Computed values

Q: What does r²SCAN give for CuMg2TaO5 in P31m, no. 157?
A: The average volume per atom is 11.2 Å³/atom.

Task: estimate the r²SCAN result for RbLiWO4 in P31c, no. 159.
Answer: average volume per atom 18.1 Å³/atom

Task: estimate the r2SCAN+rVV10 result for CdSn4Te5 in R-3m, no. 166.
Answer: average volume per atom 30.9 Å³/atom

Task: estimate the r²SCAN result for NaSbF6 (sodium hexafluoroantimonate) in R-3, no. 148.
Answer: average volume per atom 15.2 Å³/atom
Measurements on NaSbF6 (Fm-3m) find a volume of 17.13 Å³/atom (diffraction).

Q: What does r²SCAN give for CsAlO2 (cesium aluminate) in Fd-3m, no. 227?
A: The average volume per atom is 16.8 Å³/atom.
In the lab, it shows a volume of 16.60 Å³/atom (diffraction).

Q: What does r2SCAN+rVV10 give for ZnGaSbTe in R3m, no. 160?
A: The average volume per atom is 28.3 Å³/atom.

Q: What does r²SCAN give for Na2S (sodium sulfide) in R3m, no. 160?
A: The average volume per atom is 22.4 Å³/atom.
In experiments on Na2S (Fm-3m), the volume is 23.39 Å³/atom (diffraction).

Q: What does r2SCAN+rVV10 give for BaPdAs2 in Pmma?
A: The average volume per atom is 27.0 Å³/atom.

Q: What does r2SCAN+rVV10 give for LiScSe2 in R-3m, no. 166?
A: The average volume per atom is 20.3 Å³/atom.

Q: What does r²SCAN give for hexagonal tungsten bronze RbW3O9 in P6/mmm, no. 191?
A: The average volume per atom is 13.9 Å³/atom.
When RbW3O9 (P63/mcm) is measured, the volume is 13.80 Å³/atom (diffraction).

Q: What does r²SCAN give for Be2Ga2Te5 in C2, no. 5?
A: The average volume per atom is 27.7 Å³/atom.

Task: estimate the r2SCAN+rVV10 result for SrAl2C2 in P-3m1, no. 164.
Answer: average volume per atom 14.0 Å³/atom